DFT results

SevenNet-0+D3(BJ) (machine-learned potential) run on orthorhombic GeO2 (space group C222_1, no. 20) finished: volume = 16.0 Å³ per atom [observed: GeO2 (P42/mnm): volume 9.21 Å³/atom (diffraction)]
PBE run on cubic Cr3AlN (space group Pm-3m, no. 221) finished: volume = 11.2 Å³ per atom
PBEsol run on orthorhombic ZrS2 (space group Pca2_1, no. 29), pressurized to 7.5 GPa finished: volume = 18.0 Å³ per atom
Stillinger-Weber (force field) run on rhombohedral ordered Cd0.8Zn0.2S0.4Te0.6 (space group R3m, no. 160) finished: volume = 29.0 Å³ per atom
PET-OMAD-S (machine-learned potential) run on tetragonal TiWO5 (space group I4mm, no. 107), pressurized to 4 GPa finished: volume = 16.9 Å³ per atom
PBEsol run on face-centered cubic Al finished: volume = 16.2 Å³ per atom [observed: volume 16.60 Å³/atom (diffraction)]
MACE-MPA-0+D3(BJ) (machine-learned potential) run on cubic ordered Al0.25Ga0.75Sb (space group P-43m, no. 215), biaxial ε_∥ = -3.6%, (110) plane finished: volume = 27.5 Å³ per atom
PBEsol run on trigonal ordered Mg0.5Zn0.5Se0.5Te0.5 (space group P3m1, no. 156) finished: volume = 27.3 Å³ per atom